Computed values

compound	space group	case	method	remark	computed VBM–CBM gap [eV]	measured
WTaPd<sub>4</sub>	P4/mmm, no. 123	-	HSE06 hybrid DFT	-	0.00	-
Y<sub>2</sub>RhNi	P4/mmm, no. 123	-	HSE06 hybrid DFT	-	0.00	-
ordered Sn<sub>0.25</sub>Si<sub>0.25</sub>Ge<sub>0.5</sub>	R3m, no. 160	-1.5% isotropic strain within the (0001) plane	HSE06 hybrid DFT	doubtful	0.32	-
CaMg2Sb2	P-3m1	+1% biaxial strain in the (0001) plane	HSE06@PBE	-	1.21	-
ZnPInS<sub>4</sub>	Imma, no. 74	-	DD-r2SCANH	-	1.35	-
Lu<sub>2</sub>Si<sub>2</sub>Se<sub>7</sub>	C2/m, no. 12	-	DD-r2SCANH	-	1.66	-
ordered Hg<sub>0.25</sub>Zn<sub>0.75</sub>Se<sub>0.75</sub>Te<sub>0.25</sub>	R3m, no. 160	-	HSE06 hybrid DFT	-	1.01	-
barium hexafluorosilicate	R-3m, no. 166	-	MS0	-	8.66	-
Ba<sub>3</sub>Bi<sub>2</sub>O<sub>8</sub>	R-3m, no. 166	-	DSH+SOC	-	4.34	-
B<sub>5</sub>N<sub>2</sub>P<sub>2</sub>As	I-4m2, no. 119	-	HSE06 hybrid DFT	-	1.04	-
ordered Zn<sub>0.5</sub>Cd<sub>1.5</sub>OS	C2, no. 5	-	HSE06 hybrid DFT	-	1.53	-
Sc<sub>2</sub>GaN<sub>3</sub>	C2/m, no. 12	-	GW (G0W0@PBE)	-	1.52	-
Al<sub>2</sub>BP<sub>2</sub>As	I-4m2, no. 119	[100] axis strained by +2%, remaining dimensions unchanged	M08-SO	-	3.55	-
K2PbO3	Cmc21	-	optPBE-vdW	-	1.21	-
ordered Ba<sub>0.5</sub>Sr<sub>0.5</sub>MoO<sub>4</sub>	Pm, no. 6	-	DFT-LDA	doubtful: the result may owe much to the strain of another method's geometry	4.09	Ba0.5Sr0.5MoO4 (alloy, I41/a): band gap = 4.71 eV (nanostructure, UV-visible absorption)
As<sub>4</sub>SiS<sub>8</sub>	F-43m, no. 216	0.5 GPa	DD-PBE0	-	1.46	-